Calculated properties

WC run on Ru3Mo2NiCu2 in C222 finished: D(E) averaged from about 0.2 eV below to about 0.2 eV above EF = 0.983 states/eV per atom
r2SCAN meta-GGA run on SnBeCTe in I2_12_12_1, no. 24, at 1.5 GPa (remark: doubtful) finished: D(E) averaged from about 0.2 eV below to about 0.2 eV above EF = 0.102 states/eV per atom
MACE-MPA-0 (machine-learned potential) run on W2TeO9 in P-3m1, no. 164 finished: Voigt–Reuss–Hill shear modulus = 113.7 GPa, VRH Young's modulus = 282.7 GPa, elastic stiffness coefficient c11 = 326.2 GPa, elastic stiffness coefficient c12 = 82.76 GPa, elastic stiffness coefficient c13 = 139.7 GPa, elastic stiffness coefficient c33 = 273.8 GPa
PET-OMat-S (machine-learned potential) run on Ge2Si3 in C2/m finished: V/N = 21.6 Å3/atom
PET-OMAD-S (machine-learned potential) run on La2NP in R-3m, no. 166, biaxial ε∥ = +1%, (0001) plane finished: min. optical phonon freq. at Γ (imag. as negative) = -78.16 cm⁻¹
GGA-PBE run on Ge3N2P2 in Pm, no. 6, biaxial ε∥ = +1%, (001) plane finished: a-axis lattice constant = 7.967 angstrom, unit-cell parameter b = 3.305 angstrom, unit-cell parameter c = 9.175 angstrom, mass density = 4.392 g/cc, avg. NN distance rNN = 2.038 angstrom, d_min(P–first shell) = 2.257 angstrom
r2SCAN meta-GGA run on CuInS2 in P3m1 (remark: doubtful: it includes the strain energy of another functional's geometry) finished: formation energy = -0.57 eV/atom; vs experimental value: CuInS2 (I-42d): formation enthalpy -222 kJ/mol (give or take 0.034, from 902 to 1,110 K, by Knudsen-cell mass spectrometry)
PBE+U run on VCoF5 in C2/c, no. 15 finished: magnetic moment = 0.14 μ_B/atom
SevenNet-l3i5 (machine-learned potential) run on VTi6SiC4 in P-6m2, no. 187 finished: Voigt–Reuss–Hill shear modulus = 80.25 GPa, VRH Young's modulus = 208.9 GPa, elastic stiffness coefficient c11 = 331.6 GPa, elastic stiffness coefficient c12 = 134.3 GPa, elastic stiffness coefficient c13 = 104.9 GPa, elastic stiffness coefficient c33 = 248.8 GPa
HSE06@PBE run on SnCdGe2O7 in C2, no. 5 finished: calculated E_gap = 3.62 eV
PBE+D3(BJ) run on W3NbS8 in Pmm2, no. 25 finished: a-axis lattice constant = 3.189 angstrom, unit-cell parameter b = 11.98 angstrom, unit-cell parameter c = 5.532 angstrom, mass density = 7.078 g/cc, avg. NN distance rNN = 2.413 angstrom
Stillinger-Weber (force field) run on Zn2HgCd3Te6 in P3m1, no. 156, at 6 GPa finished: V/N = 28.7 Å3/atom
revPBE run on ordered Si0.625Ge0.375 in P-43m, no. 215, biaxial ε∥ = +1.2%, (111) plane finished: harmonic mean of the directional hole effective masses = 0.162 m0
PET-MAD-S 1.6 (machine-learned potential) run on VTiSi2 in Immm, no. 71 finished: V/N = 13.6 Å3/atom
GFN1-xTB (tight binding) run on ordered NiGe0.25Si0.75 in Pm, no. 6 (remark: doubtful: it relaxed to a cell whose proportions differ from the given one's by over 8%) finished: compression modulus = 90 GPa
GGA-PBE run on ordered In0.75Ga0.25P in P-43m, no. 215, keeping the In3GaAs4 lattice finished: compression modulus = 34 GPa